compound  space group  case  method  remark  magnetic moment per atom [μB per atom]  experiment
BiU<sub>2</sub>N<sub>2</sub>  I4/mmm, No. 139  under biaxial strain of +2.4% in the (001) plane, other dimensions fixed  HSE  -  0.7  -
FeCuBr<sub>2</sub>I<sub>2</sub>  P1, No. 1  -2% isotropic strain within the (010) plane  r²SCAN  -  0.0  -
AlCo<sub>5</sub>  P4/mmm, No. 123  -  rev-vdW-DF2  -  1.1  -
CoNi  Pm-3m  -  PBEsol+SOC  -  1.1  CoNi (alloy, Fm-3m): saturation moment per atom 1.235 μB (magnetic induction)
BiCrSe<sub>2</sub>  R-3m, No. 166  cell parameters taken from CrBiS<sub>2</sub>  HSE  -  0.0  -
Mn4CoPtNi4  P4/m  +3% biaxial strain in the (001) plane  HSE  not the ground state  2.1  -
Fe<sub>2</sub>Y<sub>2</sub>O<sub>5</sub>  P4<sub>2</sub>/m, No. 84  -  optB88-vdW  -  0.4  -
Sr3IrO6  Fm-3m  -  PBEsol+SOC  -  0.0  -
NiPtFe<sub>2</sub>N  P4/mmm, No. 123  under an applied pressure of 15 GPa  v2-sregTM  -  1.2  -
In<sub>2</sub>MnS<sub>2</sub>Se<sub>2</sub>  C2, No. 5  uud spin arrangement  GGA-PBEsol  -  0.2  -
Co<sub>6</sub>FeHf<sub>2</sub>  C2/m, No. 12  +1% isotropic strain within the (010) plane  r²SCAN  -  1.2  -
Zr2CrMnCo2  Cmcm  -  HSEsol  -  1.0  -
Cd<sub>2</sub>Pt<sub>3</sub>Fe  P4/mmm, No. 123  -  GGA-PBEsol  -  0.6  -
IrSc<sub>2</sub>Lu<sub>4</sub>O<sub>12</sub>  P1, No. 1  -  GGA-PBEsol  -  0.2  -
Fe<sub>15</sub>Pt  Pm-3m, No. 221  +0.5% uniaxial deformation along [001]  GGA-PBEsol  -  2.2  -
FeTiO<sub>3</sub>  R-3c, No. 167  -  AM05  not the ground state  0.8  -